## monoclinic Zr2Al2O7 [C2/m], under 4 GPa
WC results
computed minimum vertical band gap: 3.443 eV

## tetragonal ZnCa2N2 [I4/mmm]
PBE results
computed minimum vertical band gap: 1.087 eV
measured: smallest direct gap = 1.9 eV (crystalline ZnCa2N2, powder)

## trigonal GaScN2 [P3m1], using the InGaN2 cell parameters
HSE06 results
computed minimum vertical band gap: 2.983 eV

## w-AlN, -0.5% uniaxial strain parallel to [0001]
HSE06@PBE results
computed minimum vertical band gap: 5.533 eV
measured: unstrained AlN (P63mc): band gap = 6.28 eV

## O3-CoNaO2
GW (G0W0@PBEsol) results
computed minimum vertical band gap: 1.808 eV

## Al3PAs2 [Imm2], +2% uniaxial strain along [010], other dimensions held
PBE0@PBE results
computed minimum vertical band gap: 2.927 eV

## Sb2SeTe2, nanosheet
r2SCAN results
computed minimum vertical band gap: 1.059 eV

## rhombohedral Ge2Si3 [R3m], ε_biax = -1.2% in the (0001) plane
PBE results
computed minimum vertical band gap: 0.939 eV

## griceite (LiF), -0.5% uniaxial strain parallel to [001]
HSE06@PBE results
computed minimum vertical band gap: 11.06 eV
measured: unstrained LiF (Fm-3m): band gap = 13.6 eV (direct)

## orthorhombic AlRbO2 [Pna21], (001) biaxial strain, ε∥ = -3%, ε⊥ = 0
PBE results
computed minimum vertical band gap: 4.122 eV

## monoclinic HfSi3O8 [C2/m]
PBE results
computed minimum vertical band gap: 3.398 eV

## Cd3SeTe2 [P3m1]
mBJ results
computed minimum vertical band gap: 1.461 eV

## rhombohedral LiInH2F2 [R3m], under 8 GPa
PBE+D3 results
computed minimum vertical band gap: 2.743 eV

## trigonal Cd2CaP2 [P-3m1], +1.6% uniaxial strain parallel to [11-20]
PBE results
computed minimum vertical band gap: 0.876 eV
measured: unstrained Cd2CaP2 (P-3m1): band gap = 1.58 eV (powder, photoluminescence)

## rhombohedral Sn2CdMgO6 [R3], under 10 GPa
HSE06@PBE results
computed minimum vertical band gap: 3.759 eV

## monoclinic GaAlIn4Se3S3 [Cm], under 1.5 GPa
r2SCAN results
computed minimum vertical band gap: 1.329 eV